First-principles data

InGaAl3N5 [Imm2] | HSE06 | calculated smallest direct gap 2.958 eV
Ge$_{5}$HfN$_{8}$ [R$\bar{3}$m] | r2SCAN (remark: doubtful: two programs disagree under PBEsol) | lattice thermal conductivity along the c axis at 300 K 12.50 W/(m K)
Pt [Cmcm] | MEAM (force field) (remark: doubtful) | volume 15.0 Å³/atom; vs observed: Pt (Fm-3m): volume = 15.09 Å³/atom (diffraction)
Sc$_{2}$CoAl$_{8}$ [P4/mmm] | MACE-MPA-0 (machine-learned potential) | formation energy -0.47 eV/atom
WMo [Cmmm] | PET-OMAD-S (machine-learned potential) | bulk modulus 278 GPa
Ir$_{2}$PtZn$_{4}$ [Cmmm] | SevenNet-l3i5 (machine-learned potential) (remark: without LO-TO splitting) | highest zone-center phonon frequency 242 cm-1
Cs5H4F [R-3m] | OFR2 | calculated smallest direct gap 2.631 eV
Na$_{2}$PdClBr$_{3}$ [Amm2] | SevenNet-0 (machine-learned potential) | volume 27.7 Å³/atom